Simulation summary

DFT (r2SCAN) gives Y₄Mg₃Zn (P4/mmm) an incompressibility of 48 GPa. DFT (r2SCAN) predicts that AgAl₅Se₈ (P4̄2m) has an incompressibility of 39 GPa. As measured, MgSe (Fm-3m) has a bulk modulus of 62.8 GPa (powder, energy-dispersive X-ray diffraction under pressure). DFT (r2SCAN) gives zincblende MgSe an incompressibility of 50 GPa. DFT (r2SCAN) gives a (0 0 1) slab of SrHgCl₄ (I4₁/a) an E_surf of 0.2 J/m². In experiments on Ga2Te3 (α, F-43m), the thermal conductivity is 0.47 W/(m K) (300 K). Boltzmann equation in r²SCAN gives Ga₂Te₃ (Cc) (temperature: 300, grain: 1) a BTE-calculated mean phonon thermal conductivity κ_ph at room temperature using the r²SCAN functional of 3.27 W m-1 K-1, a worst-direction phonon thermal conductivity k_ph at room temperature (Boltzmann transport, r2SCAN) of 2.68 W m-1 K-1, an anisotropy factor κ_lat(max)/κ_lat(min) at room temperature from the BTE with the r2SCAN meta-GGA of 1.43, a mean ratio of phonon line width to phonon frequency at room temperature (DFT-BTE, r2SCAN) of 1.10 %, a proportion of κ_L due to wave-like phonon tunnelling at room temperature (Boltzmann equation, r2SCAN) of 1.80 % and an isotropically averaged lattice contribution to the thermal conductivity at room temperature for a crystallite size of 1 nm (Boltzmann equation, r2SCAN functional) of 0.253 W m-1 K-1. r²SCAN+D4 predicts that Bi₁₀Te₃ (R3̄m) has a ΔH_f of -0.1 eV/atom. DFT (r2SCAN) predicts that NaPt2Se3 (P63mc) has an incompressibility of 37 GPa. In the lab, LiBeAs (P4/nmm) shows a volume of 14.57 Å³/atom (diffraction). r²SCAN+rVV10 gives LiBeAs (P4/nmm) a volume of 14 Å3/atom. DFT (r2SCAN) predicts that Ti₅GeSb₂ (I4/mcm) has a ΔH_f of -0.7 eV/atom. hybrid DFT (HSE06) predicts that Li₂PtO₂ (Immm) has a ΔH_f of -1.4 eV/atom. hybrid DFT (HSE06) predicts that Ti₃Ge₇O₂₀ (Cmmm) has a calculated direct gap E_g^dir of 3.42 eV and a calculated band gap including spin-orbit coupling of 3.42 eV. In experiments on Ta2C (P-3m1), the superconducting temperature is 3.26 K. isotropic Eliashberg theory in r²SCAN gives alpha-Ta₂C a T_c (isotropic Migdal–Eliashberg) of 0.0 K. phonons alone in r²SCAN, at 300 K gives Ti₄NbC₄ (I4/m) a r2SCAN electron mean free path at room temperature of 5.0 nm. DFT (r2SCAN) predicts that CoGa₃ (P4₂/mnm) has a theoretical density of 7.28 g/cm3, an E_hull (compound itself excluded from the hull) of -31 meV atom⁻¹, a cohesive energy (E_coh) of 3.50 eV/atom and a total density of states (TDOS) at E_F of 0.20 per eV per atom. Boltzmann equation in r²SCAN, with Cu's mass set to 107.9 gives Cu₂B₂SeS₃ (C2) (temperature: 300, mass of: Cu, mass: 107.9) a Tr(κ_ph)/3 at room temperature from the phonon Boltzmann equation at the r2SCAN level, with one atomic species assigned a different mass of 8.53 W m-1 K-1, a lattice thermal conductivity along the most conductive direction at room temperature (BTE, r2SCAN, atomic mass of one element changed) of 9.37 W m-1 K-1, a κ_lat along the lowest-conductivity axis (T = 300 K, BTE, r²SCAN, mass of one atomic species changed) of 7.53 W m-1 K-1, a κ_L,max/κ_L,min at room temperature (r²SCAN, BTE, mass of one element modified) of 1.24, a mean phonon thermal conductivity of the isotopically pure crystal at room temperature from the Boltzmann transport equation in r2SCAN, with the mass of one element altered of 8.67 W m-1 K-1 and a r²SCAN BTE mode-averaged phonon linewidth normalized by frequency at room temperature with mass substitution on one element of 1.83 %. DFT (r2SCAN) predicts that MoGeSi (P4/nmm) has an incompressibility of 185 GPa.